DFT results

r2SCAN run on CuAlTe2 (copper aluminum ditelluride) in No. 26 finished: volume = 27.4 Å³ per atom
r2SCAN run on WB2 in R-3m, no spin finished: volume = 9.3 Å³ per atom [measured: WB2 (P6/mmm): volume 8.03 Å³/atom (diffraction)]
r2SCAN run on O3RhY in No. 62 finished: volume = 11.4 Å³ per atom
r2SCAN run on Mg3O7Ti2 in No. 36 finished: volume = 10.1 Å³ per atom
r2SCAN run on AlGeLaO6Sr in No. 82 finished: volume = 11.0 Å³ per atom
r2SCAN+rVV10 run on cristobalite-type boron arsenate finished: volume = 11.2 Å³ per atom [measured: volume 11.26 Å³/atom (diffraction)]
r2SCAN run on O6ReTc in No. 225 finished: volume = 13.1 Å³ per atom
r2SCANh run on BBa11KMn23P24 in No. 8 finished: volume = 21.8 Å³ per atom
r2SCAN run on Co3Ga7 in Im-3m finished: volume = 14.7 Å³ per atom
r2SCAN run on PdY in No. 221 finished: volume = 21.4 Å³ per atom
HSE06 run on Cu4Mg4NiO9 in No. 8 finished: volume = 9.7 Å³ per atom
r2SCAN run on PrRhS3 in No. 148 finished: volume = 22.0 Å³ per atom
r2SCAN run on In4O21P6 in No. 5 finished: volume = 13.7 Å³ per atom
r2SCAN+rVV10 run on Y5Zr4N8F2 in R-3m finished: volume = 13.2 Å³ per atom
r2SCAN+rVV10 run on InP2Sc in No. 156 finished: volume = 22.4 Å³ per atom
r2SCAN+U run on Cr3O16Sb5 in No. 15 finished: volume = 11.3 Å³ per atom
r2SCAN run on FeGa5 in No. 140 finished: volume = 16.0 Å³ per atom
HSEsol run on H5IrMg2 in No. 129 finished: volume = 8.9 Å³ per atom
r2SCAN run on Ga4InN5 in No. 156 finished: volume = 12.2 Å³ per atom
r2SCAN run on Al2CsIr6Sc6Te2 in No. 115 finished: volume = 21.1 Å³ per atom
HSE06 run on Br3LiPb3Se4Si in No. 173 finished: volume = 28.9 Å³ per atom
r2SCAN+rVV10 run on Ag3Cs6SbTa2Te12 in No. 70 finished: volume = 40.0 Å³ per atom
r2SCAN run on IrO6Os2 in No. 58 finished: volume = 10.6 Å³ per atom
r2SCAN run on Na4MgAl2SnO8 in C2 finished: volume = 10.3 Å³ per atom
r2SCAN run on KN4Ti3 in No. 166 finished: volume = 11.1 Å³ per atom
r2SCAN run on AgSO4 (silver(II) sulfate) in No. 62 finished: volume = 13.5 Å³ per atom
r2SCAN run on BaSiSeS2 in Pnma finished: volume = 25.6 Å³ per atom
r2SCAN run on O15Ti8 in No. 35 finished: volume = 11.8 Å³ per atom [measured: O15Ti8 (P-1): volume 10.51 Å³/atom (diffraction)]
r2SCAN run on SnGe3 in P-4m2 finished: volume = 25.8 Å³ per atom
r2SCAN run on Ca(BF4)2 (calcium tetrafluoroborate) in No. 126 finished: volume = 13.6 Å³ per atom [measured: Ca(BF4)2 (Pbca): volume 12.56 Å³/atom (diffraction)]
r2SCAN+rVV10 run on BiCSr2 in No. 122 finished: volume = 29.5 Å³ per atom
r2SCANh run on Cu8PbSe12Si3 in No. 1 finished: volume = 21.6 Å³ per atom